Calculated properties

MS0 predicts that Ca3PN3 in P4/mmm has an enthalpy of formation of -0.70 eV/atom.

DFT (PBEsol) gives CsLiTeBr6 in P312 an elastic tensor component C44 of 5.00 GPa, a maximum zone-centre phonon frequency ω_max of the modelled cell of 260.6 cm⁻¹, a Poisson's ratio (Voigt–Reuss–Hill average) of 0.323, an isotropic aggregate VP of 2.176 km s⁻¹, a polycrystalline shear wave velocity of 1.113 km s⁻¹ and an elastic Debye temperature θD of 110.6 K.

PET-OMat-S (machine-learned potential) gives ordered Sn0.4Si0.4Ge0.2 in R3m (under uniaxial strain of -2.4% in the [0001] direction, other dimensions fixed) (remark: without LO-TO splitting) a highest phonon wavenumber at q = 0 (without LO–TO splitting) of 385 cm⁻¹.

DFT (PBEsol) predicts that Ca4Nb2Se9 in P63/m has a softest optical mode frequency at q = 0 (negative if unstable) of -89.66 cm⁻¹.

HSE06+D3 predicts that phosphorus(V) fluoride in P63/mmc has a softest optical mode frequency at q = 0 (negative if unstable) of 39.02 cm⁻¹.

r²SCAN+rVV10 gives Sc2GaAl3N6 in P3m1 a theoretical minimum direct energy gap of 2.324 eV.

DFT (PBEsol) predicts that LiCd2AlO4 in I-42m has an enthalpy of formation of -1.84 eV/atom.

SevenNet-0 (machine-learned potential) predicts that Ca3ZnAl3Sn2 in P-62m has a bulk elastic modulus of 47 GPa.

rVV10 gives LaSbS2F2 in Pmn21 a softest optical mode frequency at q = 0 (negative if unstable) of -39.34 cm⁻¹.

DFT (PBEsol) predicts that LuZrN2 in R-3m has a V/N of 12.3 Å^3/atom.

LC-ωPBE gives insoluble anhydrite (calcium sulphate) (under uniaxial strain of +1.6% in the [100] direction, other dimensions fixed) a theoretical minimum direct energy gap of 14.29 eV.

optPBE-vdW predicts that LiCdBO3 in P-1 has a theoretical minimum direct energy gap of 2.708 eV.

SCAN+rVV10 predicts that strontium peroxide in C2/c (pressure: 5 GPa) (remark: doubtful) has a V/N of 13.1 Å^3/atom. In experiments on SrO2 (I4/mmm) at ambient pressure, the volume is 13.76 Å³/atom (diffraction).

PBEsol+SOC predicts that In2CrN3 in C2/m has a magnetic moment per atom of 0.00 μ_B/atom.

DFT (PBEsol) predicts that YZnBC in P4/nmm (remark: without LO-TO splitting) has a highest phonon wavenumber at q = 0 (without LO–TO splitting) of 1193 cm⁻¹.

CAM-B3LYP+SOC gives LaBiAl2O6 in R3 a softest optical mode frequency at q = 0 (negative if unstable) of 57.20 cm⁻¹.

MACE-MPA-0 (machine-learned potential) predicts that Ta2Ti2CN3 in P3m1 has a V/N of 10.6 Å^3/atom.

PBEsol+SOC gives GdScO2 in R-3m a largest local magnetic moment (spin contribution) of 6.715 μB and a largest magnitude of the atomic orbital moment μL of 0.035 μB.

HSE06 hybrid DFT gives iron thiogallate in P-42m (remark: not the ground state) a softest optical mode frequency at q = 0 (negative if unstable) of 102.4 cm⁻¹.

PET-OMAD-S (machine-learned potential) predicts that MgCuZn in I4mm has an enthalpy of formation of -0.10 eV/atom.

r2SCAN meta-GGA gives L21 VNi2Sn a softest optical mode frequency at q = 0 (negative if unstable) of 96.36 cm⁻¹.

PET-MAD-S 1.6 (machine-learned potential) gives Ta4Pd in I4/mmm an enthalpy of formation of -0.11 eV/atom.

SCAN predicts that GaB2P2Sb in P3m1 has a theoretical band gap of 0.49 eV.

B1WC predicts that HfZrSnSe6 in P312 (-1% equibiaxial strain in (0001)) has a theoretical minimum direct energy gap of 1.030 eV.